{"formula": "ordered In0.5Al0.5N", "sg": "Cm", "case": "+1.2% strain applied along the [010] axis", "xc": "HSE06@PBE", "theoretical bandgap energy [eV]": 2.26, "experiment": "In0.5Al0.5N (alloy, wurtzite, P63mc): optical gap 2.56 eV (film, sputtered on sapphire, degenerate n-type 10^20-10^21 cm-3, Burstein-Moss shifted)"}
{"formula": "LiSbO2", "sg": "Pmma", "case": "ε_biax = +1% in the (001) plane", "xc": "HSE06@PBE", "theoretical bandgap energy [eV]": 2.53}
{"formula": "ordered Sn0.5Si0.5O2", "sg": "P21", "xc": "HSE06@PBE", "theoretical bandgap energy [eV]": 4.94}
{"formula": "ordered In0.75Ga0.25P", "sg": "Amm2", "case": "ε_biax = -1.5% in the (001) plane", "xc": "DFT-LDA", "theoretical bandgap energy [eV]": 0.49, "experiment": "In0.75Ga0.25P (P63mc): band gap 1.6 eV (nanostructure, 10 K, photoluminescence assigned to band-to-band emission)"}
{"formula": "Ga4PAs3", "sg": "Pmm2", "xc": "PBE0@PBE", "theoretical bandgap energy [eV]": 2.33, "experiment": "Ga4PAs3 (alloy, F-43m): band gap 1.72 eV (film, photoluminescence)"}
{"formula": "ordered ZnS0.8Se0.2", "sg": "R3m", "xc": "vdW-DF-cx", "theoretical bandgap energy [eV]": 1.75}
{"formula": "RbKLa2Te4", "sg": "C2/m", "xc": "HSEsol", "theoretical bandgap energy [eV]": 2.26}
{"formula": "WZ AlAs", "case": "under biaxial strain of +3% in the (0001) plane, other dimensions fixed", "xc": "PBE0@PBE", "theoretical bandgap energy [eV]": 2.59, "experiment": "unstrained AlAs (zinc blende, F-43m): band gap 2.15 eV (300 K, indirect)"}
{"formula": "ordered Sc0.5Al0.5N", "sg": "Cm", "case": "+3% strain applied along the [001] axis", "xc": "DFT (PBEsol)", "theoretical bandgap energy [eV]": 2.98}
{"formula": "SbNbO4", "sg": "Cmmm", "case": "at p = 8 GPa", "xc": "DFT-LDA", "theoretical bandgap energy [eV]": 0.00, "experiment": "SbNbO4 (Pna21) at ambient pressure: band gap 3.1 eV (powder)"}
{"formula": "ordered Sc0.6In0.4N", "sg": "R-3m", "case": "ε_biax = +0.75% in the (0001) plane", "xc": "hybrid DFT (HSE06)", "theoretical bandgap energy [eV]": 2.39}
{"formula": "WMo3S2Se6", "sg": "Cm", "case": "under biaxial strain of -4.5% in the (100) plane, other dimensions fixed", "xc": "r2SCAN+D3(BJ)", "theoretical bandgap energy [eV]": 1.05}
{"formula": "wurtzite ZnSe", "xc": "HSE06@PBE", "theoretical bandgap energy [eV]": 2.15, "experiment": "band gap 2.8 eV (wurtzite, 300 K, direct)"}
{"formula": "Ga5AlP6", "sg": "C222", "xc": "PBEsol+D3(BJ)", "theoretical bandgap energy [eV]": 1.48}
{"formula": "brunogeierite (GeFe2O4)", "case": "ε_biax = +1.2% in the (110) plane", "xc": "DFT (r2SCAN)", "theoretical bandgap energy [eV]": 0.00, "experiment": "unstrained GeFe2O4 (spinel, Fd-3m): optical gap 2.3 eV (single crystal, approximate, optical absorption edge)"}
{"formula": "K2Sn2O3", "sg": "I213", "case": "+1.6% biaxial strain in the (111) plane", "xc": "WC", "theoretical bandgap energy [eV]": 1.12}